{"compound": "orthorhombic SrCuGe", "space_group": "Pnma, no. 62", "system": "(101) face", "method": "DFT-r2SCAN", "vacuum work function [eV]": 2.2}
{"compound": "monoclinic vanadyl arsenate", "space_group": "P21/c, no. 14", "method": "derived from HSE06, and from the study of self-trapping (r²SCAN+rVV10, with the carrier's self-interaction removed), with any spin-orbit correction", "computed electron polaron level relative to the valence band maximum, with any spin-orbit correction to Eg [eV]": 2.54}
{"compound": "orthorhombic Ba5Au6", "space_group": "Cmmm, no. 65", "system": "(131) face", "method": "DFT-r2SCAN", "surface energy σ [J/m2]": 0.5}
{"compound": "In2Si2O7", "space_group": "C2/m", "method": "HSE06 with spin-orbit coupling where it matters, at 300 K", "n-type DOS effective mass md* at the HSE06 level [mₑ]": 0.39}
{"compound": "orthorhombic Pt2Ga", "space_group": "Pnma, no. 62", "method": "DFT-r2SCAN", "cell volume per atom [A^3/atom]": 15, "experiment": "Pt2Ga (Pmma): volume = 14.67 Å³/atom (diffraction)"}
{"compound": "Na11Zr24N36", "space_group": "P-31m", "system": "interstitial H", "method": "DFT-r2SCAN", "E_bind (single H interstitial) [eV]": 1.83, "relaxation volume of one H interstitial [Å3]": -0.7, "total magnetic moment of the cell with one extra H atom relative to the pristine cell [μB]": 0.00}
{"compound": "monoclinic IrCu2Zn", "space_group": "C2/m, no. 12", "system": "(001) face, slab: large", "method": "the study of adsorption in BEEF-vdW (on RPBE's structures)", "BEEF-vdW ensemble uncertainty in the O adsorption energy [eV]": 0.26, "BEEF-vdW ensemble standard deviation of the CO adsorption energy [eV]": 0.11, "BEEF-vdW ensemble spread of the difference between the O* and CO* binding energies [eV]": 0.24}
{"compound": "Ga2Mo3O12", "space_group": "Pbcn", "method": "DFT-HSE06", "net magnetic moment μ [μB per atom]": 0.0}
{"compound": "orthorhombic LaIrO", "space_group": "Cmcm, no. 63", "method": "DFT-r2SCAN", "G-modulus [GPa]": 38, "E-modulus [GPa]": 101}
{"compound": "tetragonal lead monoxide", "space_group": "P4/nmm, no. 129", "method": "DFT-HSE06", "cell volume per atom [A^3/atom]": 22, "experiment": "volume = 19.64 Å³/atom (diffraction)"}
{"compound": "V5S8", "space_group": "P63/mmc", "method": "DFT-r2SCAN", "cell volume per atom [A^3/atom]": 16}
{"compound": "CuTe", "space_group": "P-3m1", "method": "RPBE", "remark": "on (01−16)", "RPBE potential of zero charge U_PZC [V]": 0.16, "electrochemical double layer capacitance per unit area at the RPBE level [μF/cm²]": 14.9}
{"compound": "tetragonal AgZn2AlTe4", "space_group": "I-4, no. 82", "system": "hydrogen in an interstitial position", "method": "the study of a defect in HSE06 (with r²SCAN's lattice and size correction)", "HSE06 donor ionization energy [eV]": 0.88, "defect acceptor charge transition level (CTL) relative to EV from the HSE06 hybrid functional [eV]": 0.99, "HSE06 ionization energy of the deepest defect level, measured from the nearer band edge [eV]": 0.88, "formation energy of interstitial H⁺ at the valence band maximum (HSE06, relative to H2 gas) [eV]": 1.07}
{"compound": "trigonal YAl3Te6", "space_group": "P-31c, no. 163", "method": "G₀W₀@r²SCAN", "G0W0 onset of fast impact ionisation for electrons [eV]": 5.9, "onset of fast hole impact ionization (II) in one-shot GW [eV]": 4.7, "electron lifetime τ(Ec + 15 eV) from G_0W_0 [fs]": 0.60, "computed G₀W₀ QP energy gap taken as input to the ionization rates [eV]": 3.07}
{"compound": "monoclinic NaSn6Ge24MoTe32", "space_group": "Cm, no. 8", "system": "(310) face", "method": "r²SCAN+rVV10", "surface energy σ [J/m2]": 0.4}
{"compound": "monoclinic BiGeSe2I", "space_group": "C2/m, no. 12", "system": "(100) face", "method": "r²SCAN+D4", "surface energy σ [J/m2]": 0.2}
{"compound": "tetragonal Be3WN4", "space_group": "I-42m, no. 121", "method": "DFT-r2SCAN", "r2SCAN electronic dielectric constant": 5.92}
{"compound": "pyrochlore lanthanum hafnium oxide", "space_group": "Fd-3m, no. 227", "method": "DFT-r2SCAN", "r2SCAN electronic dielectric constant": 4.31}
{"compound": "rhombohedral Sc6VO12", "space_group": "R-3, no. 148", "method": "DFT-r2SCAN", "net magnetic moment μ [μB per atom]": 0.1}
{"compound": "triclinic ScHf8TiN12", "space_group": "P-1, no. 2", "system": "(001) face", "method": "DFT-r2SCAN", "vacuum work function [eV]": 3.6}
{"compound": "CuCo2O3(OH)", "space_group": "P21/m", "method": "DFT-r2SCAN", "cell volume per atom [A^3/atom]": 9}
{"compound": "tetragonal ScNi3", "space_group": "P41212, no. 92", "system": "(101) face", "method": "DFT-r2SCAN", "surface energy σ [J/m2]": 2.1}
{"compound": "Li3Ga4Se8", "space_group": "P-4", "method": "r²SCAN+rVV10", "remark": "the magnetic order is undecided", "net magnetic moment μ [μB per atom]": 0.1}
{"compound": "cubic In2Si2O5", "space_group": "Fm-3m, no. 225", "system": "neutral indium-site vacancy, In-rich conditions", "method": "DFT-r2SCAN", "energy of formation [eV]": 1.1}
{"compound": "grossular garnet Ca3Al2Si3O12", "method": "an estimate of Ce³⁺'s light (r²SCAN+U ΔSCF and a learned potential's force constants)", "Ce(III) luminescence Stokes shift (est.) [eV]": 0.24, "estimated spectral width of each of the two luminescence bands of trivalent cerium at 300 K [meV]": 213}
{"compound": "monoclinic Zr8Ge8Sb3AsTe4", "space_group": "Pm, no. 6", "method": "DFT-r2SCAN", "bulk modulus B [GPa]": 97}
{"compound": "orthorhombic Ge7SiO16", "space_group": "Cmmm, no. 65", "system": "(110) face", "method": "r²SCAN+rVV10", "remark": "about 0.3 eV less on a face of like energy", "ionization energy (IE) calculated with a semilocal XC functional [eV]": 8.62, "E_vac − E_CBM (semilocal DFT) [eV]": 5.77}
{"compound": "hexagonal Zr8Pb3C7", "space_group": "P-6m2, no. 187", "method": "DFT-r2SCAN", "computed band gap Eg [eV]": 0.0}
{"compound": "rhombohedral BaLa2O4", "space_group": "R-3m, no. 166", "system": "(0001) face", "method": "r²SCAN+rVV10", "surface energy σ [J/m2]": 1.0}
{"compound": "tetragonal In3Al3SiS8", "space_group": "P4222, no. 93", "method": "DFT-HSE06", "computed minimum direct energy gap [eV]": 1.15}
{"compound": "orthorhombic BaB3N4H", "space_group": "Pnma, no. 62", "method": "DFT-r2SCAN", "calculated density [g/cm3]": 3.19, "signed distance to the hull of all other phases (positive above) [meV/atom]": 27, "crystal binding energy relative to isolated atoms [eV/atom]": 5.84}
{"compound": "triclinic Li7Ba6Cu3MgGe4Si2S24", "space_group": "P1, no. 1", "system": "sulfur-site phosphorus", "method": "r²SCAN, against HSE06's band edges", "depth ΔE of the deepest defect level from the closer of Ec and Ev [eV]": 1.20, "acceptor level above the VBM [eV]": 1.20, "classical capture barrier height in the configuration coordinate diagram [eV]": 1.57}